Crystal & Symmetry & Case & Theory & Remark & Volume per atom [Å³/atom] & measured \\
\hline
cubic perovskite PbCsBr$_3$ & - & - & DFT-PBEsol & - & 40.5 & volume = 40.45 Å³/atom (diffraction) \\
cubic perovskite CaMoO3 & Pm-3m & - & DFT-r2SCAN & - & 12.1 & CaMoO3 (Pnma): volume = 11.84 Å³/atom (diffraction) \\
tetragonal AgMn$_3$N & P-4m2 & (001) plane strained biaxially by +2% & PET-OMat-S (machine-learned potential) & doubtful & 13.0 & unstrained AgMn3N (Pm-3m): volume = 12.99 Å³/atom (diffraction) \\
orthorhombic NiIrSi$_2$ & Pmn2$_1$ & (001) plane strained biaxially by -3% & DFT-PBEsol & - & 12.8 & - \\
CuF2 & Pbca & - & r2SCAN+rVV10 & not the ground state & 10.6 & CuF2 (P21/c): volume = 11.57 Å³/atom (diffraction) \\
Hf & P6/mmm & - & DFT (LDA) & doubtful & 20.6 & Hf (P63/mmc): volume = 22.35 Å³/atom (diffraction) \\
orthorhombic ordered Ba$_{0.5}$Sr$_{0.5}$ZrO$_3$ & Amm2 & starting from the monoclinic Cm structure & rigid-ion Morse (force field) & doubtful & 14.6 & - \\
monoclinic SnMgO$_3$ & Cm & - & MACE-MPA-0 (machine-learned potential) & - & 12.2 & - \\
hexagonal ordered Mg$_{0.5}$Hg$_{0.5}$Se & P6$_3$mc & - & DFT-PBE & - & 28.8 & - \\
tetragonal Mg$_2$GeZnO$_4$ & P4mm & - & DFT-PBE & - & 11.9 & - \\
15R-ZnS & - & - & Stillinger-Weber (force field) & - & 19.7 & volume = 19.85 Å³/atom (15-layer polytype, diffraction) \\
GaAlNP & P3m1 & -3% uniaxial strain along [11-20] & MACE-MPA-0+D3(BJ) (machine-learned potential) & - & 15.1 & - \\
ScAlO3 & R3c & at 2.5 GPa & DFT-PBEsol & - & 9.6 & ScAlO3 (Pnma) at ambient pressure: volume = 9.30 Å³/atom (283 K, diffraction) \\
hexagonal InN & P6$_3$/mmc & - & PET-OMat-S (machine-learned potential) & - & 13.5 & InN (P63mc): volume = 15.39 Å³/atom (diffraction) \\
tetragonal ZrCoP$_2$ & P4/nmm & +1% uniaxial strain parallel to [001] & MACE-MPA-0 (machine-learned potential) & - & 14.3 & - \\
trigonal In$_3$PAsSb & P3m1 & - & revPBE & - & 31.4 & - \\
trigonal PbSnMgBr$_6$ & P312 & pressurized to 8 GPa & DFT-PBEsol & - & 26.3 & - \\
tetragonal ordered Ge$_{0.2}$Si$_{0.8}$C & I-4m2 & (001) plane strained biaxially by +1.6% & GFN1-xTB (tight binding) & - & 11.7 & - \\
orthorhombic SnS & Pnma & (100) plane strained biaxially by -3% & PET-MAD-S 1.6 (machine-learned potential) & - & 24.4 & unstrained SnS (Pnma): volume = 24.19 Å³/atom (diffraction) \\
tetragonal GeO$_2$ & - & pressurized to 10 GPa & PBE+D3 & - & 9.3 & GeO2 (P42/mnm) at ambient pressure: volume = 9.26 Å³/atom (diffraction) \\
orthorhombic W$_3$Ge$_2$Si$_4$ & Fmm2 & (010) plane strained biaxially by -0.8% & DFT-r2SCAN & - & 13.8 & - \\
orthorhombic Sn$_2$CuAu & Pnnm & - & WC & - & 20.9 & - \\
triclinic NiCoMn$_8$O$_{10}$ & P1 & - & PBE+U & - & 13.7 & - \\
tetragonal ordered SnCd$_{0.5}$Zn$_{0.5}$O$_2$ & P4/mmm & - & AM05 & - & 14.0 & - \\
2H-InAs & - & - & DFT (LDA) & - & 27.6 & InAs (F-43m): volume = 27.79 Å³/atom (diffraction) \\
trigonal Bi$_2$Pb$_2$Ba & P-3m1 & - & DFT-PBE & - & 41.7 & - \\
In4Al2N5P & Cm & +2.4% biaxial strain in the (001) plane & DFT-PBEsol & - & 15.5 & - \\
orthorhombic ordered Cd$_{0.5}$Hg$_{0.5}$S$_{0.5}$Se$_{0.5}$ & Pmm2 & (001) plane strained biaxially by +1.2% & DFT-r2SCAN & - & 27.7 & - \\
SnGeO2 & P4mm & - & r2SCAN+rVV10 & - & 15.3 & - \\
monoclinic Zn$_5$Mg$_2$O$_7$ & Cm & (001) plane strained biaxially by +1.2% & rigid-ion Morse (force field) & - & 11.9 & - \\
monoclinic Ga$_3$As$_2$Sb & P2/m & - & DFT-r2SCAN & - & 20.5 & - \\
FeCoMnNi & Pmmm & -1% uniaxial strain along [100] & MEAM (force field) & - & 11.5 & - \\